DFT results

At the r2SCAN meta-GGA level, tetragonal Mn₁₆CoNi₃Bi₈ intermetallic [P422, tetragonal] shows a maximum on-site magnetic moment of 3.79 μ_B, a saturation magnetization of 1.37 T, a Fermi-level spin polarization magnitude of 58 % and an energy gain of the FM state over the most stable alternative spin configuration of 65 meV per magnetic atom.
At the HSE06 hybrid DFT level, SrNiSi4O10 [P4/ncc] shows a maximum on-site magnetic moment of 1.70 μ_B and a saturation magnetization of 0.11 T.
At the r2SCAN+rVV10 level, CsLi2Ba4As3 [P-3m1] (remark: the magnetic order is undecided) shows a maximum on-site magnetic moment of 0.12 μ_B, a saturation magnetization of 0.03 T and a Fermi-level spin polarization magnitude of 44 %.
At the r2SCAN+U level, monoclinic nickel chromium oxide NiCr₂O₇ [C2/c, monoclinic] shows a maximum on-site magnetic moment of 1.68 μ_B, a saturation magnetization of 0.00 T and an energy gain of the FM state over the most stable alternative spin configuration of -6 meV per magnetic atom.
According to r2SCAN meta-GGA, Ti12O23 [C2/m] (remark: the magnetic order is undecided) has a maximum on-site magnetic moment of 0.30 μ_B, a saturation magnetization of 0.04 T, a Fermi-level spin polarization magnitude of 38 % and an energy gain of the FM state over the most stable alternative spin configuration of 0.0 meV per magnetic atom.
According to r2SCAN meta-GGA, cubic TaCo intermetallic [Pm3̄m, cubic] has a maximum on-site magnetic moment of 1.69 μ_B, a saturation magnetization of 0.74 T, a Fermi-level spin polarization magnitude of 32 % and an energy gain of the FM state over the most stable alternative spin configuration of 47.7 meV per magnetic atom.
According to r2SCAN meta-GGA, triclinic Mo₂Sn₃₀Ge₁₅Si₁₅Sb₂ [P1, triclinic] has a maximum on-site magnetic moment of 2.09 μ_B, a saturation magnetization of 0.00 T and an energy gain of the FM state over the most stable alternative spin configuration of -6 meV per magnetic atom.
At the r2SCAN meta-GGA level, CoBe2 [Cmmm] shows a maximum on-site magnetic moment of 0.61 μ_B, a saturation magnetization of 0.00 T, a Fermi-level spin polarization magnitude of 0.00 % and an energy gain of the FM state over the most stable alternative spin configuration of -7 meV per magnetic atom.
According to HSE06 hybrid DFT, trigonal BaCa₇Mn₁₅BeP₁₆ [P3m1, trigonal] has a maximum on-site magnetic moment of 4.21 μ_B and a saturation magnetization of 0.07 T.
At the r2SCAN meta-GGA level, TaFeGe [Pnma] shows a maximum on-site magnetic moment of 2.51 μ_B, a saturation magnetization of 0.00 T, a Fermi-level spin polarization magnitude of 0.00 % and an energy gain of the FM state over the most stable alternative spin configuration of -43 meV per magnetic atom.
According to r2SCAN meta-GGA, tetragonal nickel indium sulfide Ni₅InS₂ [I4/mmm, tetragonal] (remark: the magnetic order is undecided) has a maximum on-site magnetic moment of 0.28 μ_B, a saturation magnetization of 0.00 T, a Fermi-level spin polarization magnitude of 0.00 % and an energy gain of the FM state over the most stable alternative spin configuration of -1 meV per magnetic atom.
According to r2SCAN meta-GGA, orthorhombic potassium copper neptunium sulfide KCuNpS₃ [Cmcm, orthorhombic] (remark: the magnetic order is undecided) has a maximum on-site magnetic moment of 2.98 μ_B and a saturation magnetization of 0.24 T.
At the r2SCAN meta-GGA level, monoclinic strontium cerium oxide Sr₃Ce₂O₆ [C2/m, monoclinic] (remark: the magnetic order is undecided) shows a maximum on-site magnetic moment of 0.93 μ_B, a saturation magnetization of 0.12 T and an energy gain of the FM state over the most stable alternative spin configuration of 0.0 meV per magnetic atom.
As measured, Sr2CoSi2O7 (P-421m) has an ordered moment of 2.86 μB (single crystal, for Co, 2.3 K, single-crystal neutron diffraction) and a saturation moment per atom of 0.2917 μB (single crystal, in a saturating field, 2 K, high-field magnetization up to 32 T). According to HSE06 hybrid DFT, Sr2CoSi2O7 [P-421m] has a maximum on-site magnetic moment of 2.52 μ_B, a saturation magnetization of 0.00 T and an energy gain of the FM state over the most stable alternative spin configuration of -3 meV per magnetic atom.
At the r2SCAN meta-GGA level, tetragonal Mn₈Ga₂Al₇Sn intermetallic [P4/nmm, tetragonal] shows a maximum on-site magnetic moment of 3.34 μ_B, a saturation magnetization of 0.00 T, a Fermi-level spin polarization magnitude of 0.00 % and an energy gain of the FM state over the most stable alternative spin configuration of -43 meV per magnetic atom.
At the r2SCAN meta-GGA level, orthorhombic Mn₂Bi intermetallic [Cmcm, orthorhombic] shows a maximum on-site magnetic moment of 3.78 μ_B, a saturation magnetization of 0.00 T, a Fermi-level spin polarization magnitude of 0.00 % and an energy gain of the FM state over the most stable alternative spin configuration of -187 meV per magnetic atom.
According to r2SCAN meta-GGA, tetragonal manganese vanadium nitride Mn₄VN₅ [P4/nmm, tetragonal] has a maximum on-site magnetic moment of 3.30 μ_B, a saturation magnetization of 0.00 T, a Fermi-level spin polarization magnitude of 0.00 % and an energy gain of the FM state over the most stable alternative spin configuration of -118 meV per magnetic atom.
At the r2SCAN meta-GGA level, monoclinic Ba₃₅GdGe₁₅AsO₄ [Pm, monoclinic] (remark: the magnetic order is undecided) shows a maximum on-site magnetic moment of 7.27 μ_B, a saturation magnetization of 0.05 T, a Fermi-level spin polarization magnitude of 93 % and an energy gain of the FM state over the most stable alternative spin configuration of 0.0 meV per magnetic atom.
At the r2SCAN meta-GGA level, LiGdGe28Te6Se24 [Pm] (remark: the magnetic order is undecided) shows a maximum on-site magnetic moment of 7.00 μ_B, a saturation magnetization of 0.05 T and an energy gain of the FM state over the most stable alternative spin configuration of 0.0 meV per magnetic atom.
According to r2SCAN+rVV10, Ba2Pb6La4V5S22 [P-1] has a maximum on-site magnetic moment of 1.56 μ_B, a saturation magnetization of 0.00 T and an energy gain of the FM state over the most stable alternative spin configuration of -2 meV per magnetic atom.
As measured, MnWO4 (P2/c) has an ordered moment of 4.6 μB (for Mn, at a low temperature, by neutron powder diffraction, on a polycrystal). At the r2SCAN+U level, MnWO4 [P2/c] shows a maximum on-site magnetic moment of 4.18 μ_B, a saturation magnetization of 0.00 T and an energy gain of the FM state over the most stable alternative spin configuration of -6 meV per magnetic atom.
According to r2SCAN meta-GGA, triclinic strontium gadolinium tin oxide Sr₄GdSn₁₁O₁₆ [P1, triclinic] has a maximum on-site magnetic moment of 6.83 μ_B, a saturation magnetization of 0.00 T and an energy gain of the FM state over the most stable alternative spin configuration of -2 meV per magnetic atom.
According to r2SCAN+rVV10, trigonal gallium chromium selenide GaCrSe₃ [P31c, trigonal] (remark: the magnetic order is undecided) has a maximum on-site magnetic moment of 2.93 μ_B, a saturation magnetization of 0.30 T and an energy gain of the FM state over the most stable alternative spin configuration of 0.0 meV per magnetic atom.
At the r2SCAN+U level, triclinic nickel vanadium oxide Ni₄V₉O₂₇ [P1̄, triclinic] (remark: the magnetic order is undecided) shows a maximum on-site magnetic moment of 1.66 μ_B, a saturation magnetization of 0.19 T and an energy gain of the FM state over the most stable alternative spin configuration of 0.0 meV per magnetic atom.